First-principles data

PET-OMAD-S+D3(BJ) (machine-learned potential) gives GaIn$_3$Se$_4$ (#156) (-1% isotropic strain within the (0001) plane) a volume of 25.9 Å^3/atom.
PBE+D3(BJ) predicts that 3R-InSe (+1% axial strain in the [11$\bar{2}$0] direction) has a c-axis lattice parameter of 24.84 Å, a volumetric mass density of 5.465 g/cm3, an average nearest-neighbor distance ⟨d$_{NN}$⟩ of 2.662 Å, a shortest bond length from In to its first coordination sphere of 2.661 Å, a maximum first-shell In–neighbour separation r$_{max}$ of 2.794 Å and an average transverse strain of -0.288 %. Experiment gives unstrained InSe (rhombohedral, R3m) c = 25.05 Å (X-ray diffraction) and a density of 5.53 g/cm³.
HSE06@PBE gives CaGa$_2$P$_2$ (#194) (under 1 GPa pressure) a theoretical lowest direct band-gap energy E$_{dir}$ of 1.453 eV.
PBEsol predicts that CsF$_6$Nb (#148) (-1% axial strain in the [0001] direction) has a unit cell dimension a of 7.991 Å, a c-axis lattice parameter of 8.052 Å, a volumetric mass density of 3.802 g/cm3, an average nearest-neighbor distance ⟨d$_{NN}$⟩ of 2.057 Å, a shortest bond length from Nb to its first coordination sphere of 1.905 Å and a maximum first-shell Nb–neighbour separation r$_{max}$ of 1.905 Å. When unstrained CsF6Nb (R-3) is measured, a = 7.866, c = 8.162 Å (diffraction structure determination).
PBE gives InF3 (Pm-3m) a volume of 18.4 Å^3/atom. In the lab, InF3 (R-3c) shows a volume of 15.19 Å³/atom (diffraction).
r²SCAN predicts that Al$_2$LaO$_6$Y (#44) (+1.5% biaxial (001) strain at constant perpendicular cell length) has a theoretical E$_{gap}$ of 4.75 eV.
PBEsol predicts that Cr$_2$MoN$_3$ (#164) has a near-Fermi-level density of states (DOS, window half-width ≈ 0.2 eV) of 0.901 states/eV per atom, an electron spin polarization in an energy window around E$_F$ of 51.78 % and a maximum local spin moment of 2.302 Bohr magnetons.
LDA gives As$_3$Ga$_4$Sb (#121) a volume of 23.7 Å^3/atom.
r²SCAN gives BaO$_6$PbSrTi (#25) (+2.4% biaxial (001) strain at constant perpendicular cell length) an average nearest-neighbor distance ⟨d$_{NN}$⟩ of 2.129 Å, a shortest bond length from Ba to its first coordination sphere of 2.873 Å and a maximum first-shell Ba–neighbour separation r$_{max}$ of 3.124 Å.
PBEsol gives antifluorite K2Se (Fm-3m) (remark: doubtful) a harmonic mean of the directional hole effective masses of 8.486 m_e.
PBEsol gives SbGaNAs (P3m1) a volumetric mass density of 6.005 g/cm3, an average nearest-neighbor distance ⟨d$_{NN}$⟩ of 2.230 Å, a unit cell dimension a of 3.583 Å, a c-axis lattice parameter of 13.95 Å and a mean radius of the first coordination shell around the antimony site of 2.277 Å.
RPBE gives LaMnO$_3$ (#221) a near-Fermi-level density of states (DOS, window half-width ≈ 0.2 eV) of 0.232 states/eV per atom, an electron spin polarization in an energy window around E$_F$ of -20.95 % and a maximum local spin moment of 3.353 Bohr magnetons. In experiments on LaMnO3 (orthorhombic perovskite, Pnma), the ordered moment is 3.87 μB (powder, for Mn, earlier experiment).